First-principles data

Experimentally, CaNb2O6 (Pbcn) has a volume of 12.41 Å³/atom (diffraction).
Q: What does r²SCAN give for CaNb2O6 (Pbcn)?
A: The volume is 13 Å3/atom.

Q: What does PBEsol give for Fe3Co3Pd2 (P4mm) (external pressure of 9 GPa)?
A: The volume is 11 Å3/atom.